Computed values

Formula  Symmetry  System  Theory  Remark  Result  measured
Zn₄As₂IBr  I-4, no. 82  (100) in-plane biaxial strain of +0.8%  LDA  -  calculated smallest valence-to-conduction band gap at the same k-point 1.080 eV  -
Sr₅Mg intermetallic  P-6m2, no. 187  -  r2SCAN+SOC  -  average volume per atom 51.6 Å³/atom  -
ordered Cs₀.₆Li₀.₄I  Imm2, no. 44  -  r2SCAN  without LO-TO splitting  highest phonon wavenumber at q = 0 (without LO–TO splitting) 315 cm⁻¹  -
ZrNb₂C₂ (zirconium niobium carbide)  Immm, no. 71  -  HSEsol+SOC  -  average volume per atom 13.7 Å³/atom  -
stannous chloride  C2/m, no. 12  -  mTASK  -  calculated energy gap 3.44 eV  SnCl2 (Pnma): band gap = 3.9 eV
HfMoNiSi2  I-4m2  on the lattice of HfCoNiSi2  PET-OMat-S (machine-learned potential)  -  lowest zone-center optical phonon frequency (negative if imaginary) 130.3 cm⁻¹  -
In₄PNSb₂  Amm2, no. 38  -  SCAN+rVV10  -  DOS within ~0.2 eV of EF 0.270 states/eV per atom  -
perovskite lanthanum scandate  -  uniaxial strain ε = -1.2% along [010]  GW (G₀W₀@r2SCAN)  -  calculated smallest valence-to-conduction band gap at the same k-point 6.559 eV  unstrained LaScO3 (Pnma): band gap = 6.0 eV (onset of optical conductivity)
Rb₂K₂SeS  Pmn2₁, no. 31  +1% equibiaxial strain in (010), other strain components zero  PBEsol  without LO-TO splitting  highest phonon wavenumber at q = 0 (without LO–TO splitting) 179 cm⁻¹  -
ordered GaP₀.₇₅Sb₀.₂₅  I-42m, no. 121  -  PBEsol  without LO-TO splitting  highest phonon wavenumber at q = 0 (without LO–TO splitting) 364 cm⁻¹  -
Cu2CdSiS2Te2  Fmm2  -  PET-OMAD-S (machine-learned potential)  -  average volume per atom 22.7 Å³/atom  -
CoS  F-43m  -  r2SCAN  without LO-TO splitting  highest phonon wavenumber at q = 0 (without LO–TO splitting) 404 cm⁻¹  -